Simulation summary

| formula | space group | case | theory | remark | result | experiment |
|---|---|---|---|---|---|---|
| AlB2 (aluminum diboride) | P6/mmm | Mn_Al defect, 1 of 24 replaced | WC | doubtful: it includes the strain energy of another functional's geometry | energy of substitution -0.5 eV | - |
| CaSn2Bi2 | Cmcm | (001) surface, 9.2 Å film | SG4 | - | E_vac − E_F 3.6 eV | - |
| Br2 Sb2 Se1 Te1 | Pm | - | HSE06+D3 | - | volumetric mass density 5.278 g/cm³; mean nearest-neighbour distance 2.837 angstrom; average nearest-neighbor distance around Te (CN = 3) 2.951 angstrom; average nearest-neighbor distance around Se (CN = 3) 2.763 angstrom | - |
| Na2ThF6 | P321 | (10-10) surface, 20.7 Å film | HSE06 hybrid DFT | - | ionization potential 9.4 eV | - |
| Ni1 Sb3 Zr5 | P63/mcm | Co_Ni defect, x_Co = 25% | r2SCAN+SOC | - | mean density of states in a window of roughly ±0.4 eV centred on E_F 0.636 states/eV per atom | - |
| Sr4In2Ga | - | (10-11) film, about 14 Å thick (on the ordered crystal's own axes), with Ba for the outermost Sr | GGA-PBEsol | - | E_vac − E_F 2.7 eV | - |
| Pb6 S1 Se2 Te3 | P1 | Va_Pb[0] defect (next to 2 Se and 4 Te), 24-atom supercell, referenced to the pure elements | DFT-LDA | doubtful: it includes the strain energy of another functional's geometry | ΔE_f 1.9 eV | - |
| Bi1 Ga1 Te2 (10-10) surface | R-3m | slab thickness = 7.6 Å | HISS | - | computed band gap E_g 0.8 eV | - |
| beta-bismuth tantalate | - | - | HSE06 hybrid DFT | - | computed max. energy gap near E_F 4.079 eV; computed HOMO-LUMO gap 4.079 eV | band gap = 2.77 eV (powder, UV-visible diffuse reflectance) |
| Mo1 Ni1 Ru2 | P4/mmm | Zn_Ni defect, 1 of 8 replaced | r2SCAN meta-GGA | - | mean density of states in a window of roughly ±0.4 eV centred on E_F 0.814 states/eV per atom | - |
| Co10 Ta3 V3 | Imm2 | - | GGA-PBEsol | - | volumetric mass density 11.28 g/cm³; mean nearest-neighbour distance 2.429 angstrom; length of lattice vector a 6.803 angstrom; lattice parameter b 7.405 angstrom; cell parameter along the c axis 7.513 angstrom; average nearest-neighbor distance around V (CN = 12) 2.564 angstrom | - |
| Ca1 Hf1 O8 Sr5 | Immm | - | DFT-LDA | doubtful | directional harmonic mean hole mass ⟨1/m_h*⟩⁻¹ 1.425 m_e | - |
| Cd2 Mg1 S6 Zn3 (10-10) surface | P31m | slab thickness = 17.6 Å | LAK | - | ionization potential 6.5 eV | - |
| Ga1 In1 Te3 (010) surface | Cc | slab thickness = 12.8 Å | HSE12s | - | computed band gap E_g 1.6 eV | - |
| Hf1 S4 Sn1 | P3m1 | Lu_Hf defect (site 1 of 2), 1 of 6 replaced | rVV10 | doubtful | energy of substitution 0.4 eV | - |
| Lu2O2Se | P63/mmc | (11-20) surface, 3.7 Å film | SCAN+rVV10 | doubtful: it includes the strain energy of another functional's geometry | E_surf 1.2 J m⁻² | - |